First-principles data

Task: estimate the PBEsol result for Sc4TiN4 [I4/m].
Answer: V/N 12.0 A^3/atom

Q: What does PBEsol give for MgTaIr2 [No. 123]?
A: The V/N is 15.4 A^3/atom.

Task: estimate the r2SCAN result for polar orthorhombic HfO2 [No. 29] (uniaxial strain ∥ [001]: -4.5%).
Answer: V/N 10.7 A^3/atom
Experiment gives unstrained HfO2 (P21/c) a volume of 11.53 Å³/atom (diffraction).

Q: What does r2SCAN give for Lu2C3N6 [No. 155]?
A: The V/N is 15.2 A^3/atom.
Measurements on Lu2C3N6 (R32) find a volume of 15.16 Å³/atom (293 K, diffraction).

Q: What does PET-OMat-S (machine-learned potential) give for In3GaSb4 [I-42m]?
A: The V/N is 34.8 A^3/atom.

Q: What does r2SCAN-L give for RuSn [No. 221]?
A: The V/N is 16.8 A^3/atom.

Task: estimate the SG4 result for Zr2ZnAgIn2 [No. 187].
Answer: V/N 19.5 A^3/atom

Q: What does OFR2 give for SbRh3 [Pm-3m] (+1.2% biaxial strain in the (001) plane)?
A: The V/N is 15.1 A^3/atom.